Simulation summary

| compound | symmetry | theory | volume [Å³/atom] | experiment |
|---|---|---|---|---|
| MoOsIrPt | P2/m, no. 10 | LDA | 14 | - |
| Cd2SiAs2Br2 | P-4m2, no. 115 | r2SCAN+rVV10 | 27 | - |
| KScO2 | I-42d, no. 122 | r2SCAN | 18 | - |
| TaSi2 | Cmcm | r2SCAN | 15 | TaSi2 (P6422): volume = 14.47 Å³/atom (diffraction) |